Calculated properties

Compound & Space group & System & experiment & Functional & Result \\
\hline
Fe2P-type GePd$_2$ & - & compare: elements & - & DFT (LDA) & DFT-LDA atomic volume 14.33 Å³ per atom; energy of formation ΔE$_f$ (DFT-LDA) -0.582 eV/atom \\
ZrAsTe & Immm & (010) surface & - & DFT-r2SCAN & workfunction 5.07 eV \\
NiPt8 & I4/mmm & - & - & DFT-r2SCAN & cell volume per atom 14.9 Å³ per atom \\
calcium metaborate(I) & - & - & formation enthalpy = -2031 kJ/mol (298 K) & DFT-HSE06 & E$_{form}$ -2.81 eV/atom \\
kesterite-type Cu$_2$SiTe$_4$Zn & - & spin polarization neglected & - & DFT-HSE06 & cell volume per atom 26.9 Å³ per atom \\
W5Si3-type Cr$_5$Si$_3$ & - & - & volume = 12.18 Å³/atom (diffraction) & DFT-r2SCAN & cell volume per atom 12.2 Å³ per atom \\
Ag$_2$GeHgSe$_3$Te & Cm, no. 8 & - & - & the study of doping limits (r²SCAN+rVV10, against HSE06's band edges) & n-type doping limit below the conduction band minimum -0.114 eV; p-type doping limit above the VBM 0.14 eV \\
La2PdCu5 & Cmcm & (010) surface & - & DFT-r2SCAN & workfunction 2.87 eV \\
HfGe & Pnma & (110) surface & - & DFT-r2SCAN & workfunction 3.74 eV \\
ClCo$_2$ISe$_2$ & Pmm2, no. 25 & - & - & r²SCAN+rVV10 & calculated band gap E$_g$ 0.00 eV \\
Li$_5$Tl$_2$ & R$\bar{3}$m, no. 166 & - & - & DFT-r2SCAN & Wulff shape elongation 1; flatness of the Wulff construction 1.04; fractional area of the dominant set of symmetry-equivalent faces on the Wulff polyhedron 30 %; average surface energy γ$_{avg}$ of the Wulff particle 0.61 J m-2; formation energy of a 5 nm nanoparticle -0.180 eV/atom; degree of sphericity of the equilibrium crystal habit 0.95 \\
Br$_4$I$_3$Ta$_3$Te & P3m1, no. 156 & - & - & G0W0@r²SCAN & bandgap calculated with G0W0 1.45 eV \\
Ca$_5$S$_4$Se & I4/mmm, no. 139 & - & - & TDDFT on the F centre (PBE0, in an embedded cluster) & mean F-band absorption energy E$_{abs}$ from time-dependent DFT 2.75 eV; photon energy hν of the lowest F-centre band component (TDDFT) 2.65 eV; energy splitting ΔE of the F center's optical absorption band in TDDFT 0.15 eV \\
AgF$_5$Zn$_2$ & Cmcm, no. 63 & - & - & r²SCAN+U, scaled to measurement & Mn²⁺ emission energy (r2SCAN+U) 2.11 eV \\
HgS$_4$Zn$_3$ & Pmn2$_1$, no. 31 & - & - & r²SCAN+rVV10 & cell volume per atom 20.7 Å³ per atom \\
In$_2$S$_3$TeZn & Pm, no. 6 & - & - & r²SCAN+rVV10 & bulk modulus K 38 GPa \\